Simulation summary

| compound | space group | system | theory | remark | calculated VBM–CBM gap [eV] | lab value |
|---|---|---|---|---|---|---|
| Mo₄Se₃S₅ | Cm, no. 8 | - | PBE+D3(BJ) | - | 0.73 | - |
| In3PAs2 | Pmm2 | +1% biaxial strain in the (001) plane | hybrid DFT (HSE06) | - | 0.56 | unstrained In3PAs2 (alloy, F-43m): band gap = 0.7 eV (0 K, transmission edge and photoluminescence) |
| wurtzite zinc oxide | - | +0.5% strain applied along the [0001] axis | SCAN | - | 1.08 | unstrained ZnO (wurtzite, P63mc): band gap = 3.2 eV |
| CsPdIn | F-43m | at 1.5 GPa | DFT (PBEsol) | - | 0.00 | - |
| NiPS3 | - | sheet | revPBE | not the ground state; doubtful: the gap is so narrow that the bands may be crossed or inverted | 0.13 | - |
| Tl₂Ga₂Se₃Te | P3m1, no. 156 | - | hybrid DFT (HSE06) | - | 0.00 | - |
| Ge3Si3N8 | P-6 | +1.5% biaxial strain in the (0001) plane | DFT (PBEsol) | - | 2.60 | - |
| GeSiO4 | Cmmm | - | PBEsol0 | - | 5.69 | - |
| CaAl2TiO6 | P4/mmm | - | DFT (PBE) | - | 0.40 | - |
| marcasite-type RuAs2 | Pnnm | +1.6% biaxial strain in the (001) plane | GW (G0W0@PBE) | - | 0.73 | unstrained RuAs2 (Pnnm): optical gap = 0.8 eV (300 K, direct, approximate) |
| BaSrTi₂O₆ (BST50) | Amm2, no. 38 | sheared by +1.2% between the [010] and [001] axes | DFT (r2SCAN) | - | 2.48 | Ba0.5Sr0.5TiO3 (alloy, Pm-3m): optical gap = 3.05 eV (film, spin-coated at 5500 rpm on Si, annealed at 850 C, Tauc plot from reflectance) |
| HfZrO4 | P-4m2 | - | GW (G0W0@LDA) | - | 6.11 | - |
| WAsI | P-6m2, no. 187 | at p = 3 GPa | DFT (r2SCAN) | - | 0.00 | - |
| tantalum vanadium nitride (TaVN₂) | P3m1, no. 156 | - | optB88-vdW | - | 0.00 | - |
| HfSSe | P3m1, no. 156 | -1% equibiaxial strain in (0001) | MS2 | - | 0.57 | - |
| PbSi₂N₄ | Imma, no. 74 | - | PBE0 | - | 1.98 | - |
| HfO2 | Pca21 | -0.75% biaxial strain in the (001) plane | hybrid DFT (HSE06) | - | 6.02 | HfO2 (phase not stated): band gap = 6.0 eV (gate oxide) |
| barium manganese chromium oxide (Ba₂MnCrO₆) | P4/mmm, no. 123 | - | hybrid DFT (HSE06) | not the ground state | 0.00 | - |
| hafnium titanium nitride (Hf₃TiN₄) | Cmmm, no. 65 | +2% equibiaxial strain in (100) | DFT (r2SCAN) | - | 0.00 | - |
| indium gallium aluminum phosphide (In₃Ga₂Al₃P₈) | Cm, no. 8 | +1.5% equibiaxial strain in (001) | PBE0@PBE | - | 2.76 | - |
| zincblende aluminum arsenide | - | at p = 1 GPa | GLLB-SC | - | 2.49 | AlAs (F-43m) at ambient pressure: band gap = 2.16 eV (approximate) |
| hawleyite (cadmium sulfide) | - | at p = 2 GPa | GW (G0W0@PBE) | - | 2.01 | CdS (sphalerite, F-43m) at ambient pressure: band gap = 2.42 eV (298 K) |
| lithium tantalum niobium oxide (Li₂TaNbO₆) | C2/c, no. 15 | - | HSE06@PBE | - | 5.81 | - |
| zirconium niobium nitride (ZrNb₂N₃) | I4/mmm, no. 139 | - | rev-vdW-DF2 | - | 0.00 | - |